DFT results

| Crystal | Symmetry | System | Method | Remark | Result | experimental value |
|---|---|---|---|---|---|---|
| AlGaTe2 | P4/mmm | (1,1) superlattice | SevenNet-0 (machine-learned potential) | - | volume 27.0 Å³ per atom | - |
| B2 HfRu | Pm-3m | - | RPA@r2SCAN | doubtful: it includes the strain energy of another functional's geometry | energy of formation -0.83 eV per atom | formation enthalpy -183.6 kJ/mol (calorimetry) |
| Ba2Ca2SeSTe2 | P-1 | (2,2) superlattice | DFT-r2SCAN | - | theoretical band gap 1.82 eV | - |
| Cu3FeS4 | P-43m | - | HISS | - | theoretical band gap 0.00 eV | - |
| BaSr3In4P4 | I4mm | - | DFT-r2SCAN | - | volume 30.1 Å³ per atom | - |
| ZrTiO4 | Pmma | (2,2) superlattice | WC | - | volume 12.7 Å³ per atom | - |
| ZrTiMn4 | F-43m | - | mBEEF | doubtful: it includes the strain energy of another functional's geometry | energy of formation 0.03 eV per atom | - |
| K2BiSbS2Te2 | Pm | (1,1) superlattice | RS-DDH | - | theoretical band gap 1.38 eV | - |
| YGe2 | C2/m | - | vdW-DF-cx | doubtful: it includes the strain energy of another functional's geometry | energy of formation -0.61 eV per atom | - |
| monoclinic fergusonite LuNbO4 | - | - | DFT-r2SCAN | - | mean electron mass 1.80 electron masses | - |
| Ti3Nb | Pmmn | - | DFT-PBEsol | - | volume 16.8 Å³ per atom | - |
| CaMgSn2O6 | C2/m | (2,2) superlattice | HSE06+BSE | - | refractive index at 589 nm with excitons 2.004 | - |
| Ni4AlGaSi2Ge4 | P1 | (2,2) superlattice | DFT-HSE06 | - | theoretical band gap 0.00 eV | - |
| TaNb2In | P2/m | (1,1) superlattice | DFT-PBEsol | - | density of states within about 0.4 eV of the Fermi level 0.718 states/eV per atom | - |
| CdTi2C | R-3m | - | WC | doubtful: it includes the strain energy of another functional's geometry | energy of formation -0.62 eV per atom | - |
| SiSSe | C2/m | - | PET-OMat-S+D3(BJ) (machine-learned potential) | - | energy of formation -0.56 eV per atom | - |